Q: What does PBEsol+DMFT give for IrCo₅Ni (No. 107)?
A: The calculated energy band gap is 0.00 eV.

Task: estimate the AK13 result for Ge4Sb2Te7 (R-3m).
Answer: calculated energy band gap 0.28 eV

Q: What does r²SCAN give for Ga₂Se₂Te (No. 160)?
A: The electronic density of states near the Fermi level (within about 0.2 eV) is 0.252 states/eV per atom.

Task: estimate the r²SCAN+D3(BJ) result for C₁₀H₈N₂ (No. 14) (uniaxially strained by +3% along [001]).
Answer: electron effective mass 4.25 m_e

Q: What does GGA-PBEsol give for In5Br4I (C2/m) (+3.6% shear strain between [001] and [010])?
A: The ΔE vs. the undeformed cell is 1.961 meV/atom and the shear stress σs is 0.519 GPa.

Q: What does LAK give for BaSrAgBi (F-43m) (+1% biaxial strain in the (111) plane)?
A: The ΔE vs. the undeformed cell is 1.002 meV/atom and the mean in-plane stress (negative in compression) is 0.495 GPa.

Q: What does revTPSS give for Zn2In3AlO8 (R-3m)?
A: The electron effective mass is 0.21 m_e.

Task: estimate the PET-OMat-S (machine-learned potential) result for Rh₃NiCu₂ (No. 99).
Answer: bulk modulus K 192 GPa

Task: estimate the LAK result for Ca₂SnO₄ (No. 55) (biaxially strained by +3% in the (010) plane).
Answer: average volume per atom 13.7 A^3/atom
Experimentally, unstrained Ca2SnO4 (Pbam) has a volume of 13.02 Å³/atom (diffraction).

Q: What does r²SCAN give for NpPSe (P4/nmm)?
A: The average volume per atom is 21.8 A^3/atom.

Q: What does MACE-MPA-0 (machine-learned potential) give for HfCuSiP (P4/nmm)?
A: The formation energy from the elements is -0.65 eV/atom.

Q: What does r²SCAN give for L12 TiAl₃ (uniaxially strained by -3% along [110])?
A: The average volume per atom is 15.2 A^3/atom.

Task: estimate the TASK result for Cl (Cmce) (remark: doubtful).
Answer: electron effective mass 3.64 m_e

Task: estimate the HSE result for Be₈CoIrAl₂ (No. 115) (external pressure of 6 GPa).
Answer: average volume per atom 8.7 A^3/atom

Task: estimate the LDA result for Ge₂SnS₃ (No. 164).
Answer: average volume per atom 20.5 A^3/atom

Task: estimate the GGA-PBEsol result for CaMgSi₂P₄ (No. 82).
Answer: harmonic average of the effective mass of holes over crystal directions 0.509 m_e

Task: estimate the SG4 result for Ca2Zr2N5 (P4/mmm).
Answer: lowest optical phonon frequency at Γ (imaginary shown as negative) 26.29 1/cm

Q: What does HSE give for orthorhombic SrSnO₃ (No. 62) (strained +1.8% in shear between [001] and [010])?
A: The ⟨dNN⟩ is 2.146 angstrom, the d_min(Sn–first shell) is 2.053 angstrom and the longest Sn–neighbour distance in the first coordination sphere is 2.062 angstrom.

Q: What does PET-MAD-S 1.6 (machine-learned potential) give for Ga4PBi3 (R3m) (remark: without LO-TO splitting)?
A: The maximum zone-center phonon frequency (no LO-TO splitting) is 328 1/cm.

Task: estimate the PBEsol+SOC result for MnNiGe (P63/mmc).
Answer: magnetic moment per atom 0.87 μB/atom

Q: What does r²SCAN+SOC give for 2H-SrNiO₃ (biaxially strained by +0.8% in the (11-20) plane)?
A: The calculated energy band gap is 1.66 eV.

Q: What does rMS-RPBEl give for ReZrSe4 (Cmmm) (on the lattice of ReTiSe4)?
A: The calculated energy band gap is 0.00 eV.

Task: estimate the GGA-PBEsol result for BaSnZrTiO₆ (No. 99) (under biaxial strain of -2.25% in the (001) plane, other dimensions fixed) (remark: doubtful).
Answer: electron effective mass 0.75 m_e

Q: What does HSE12s give for BaSr₄La₄ (No. 139)?
A: The electronic density of states near the Fermi level (within about 0.2 eV) is 1.752 states/eV per atom.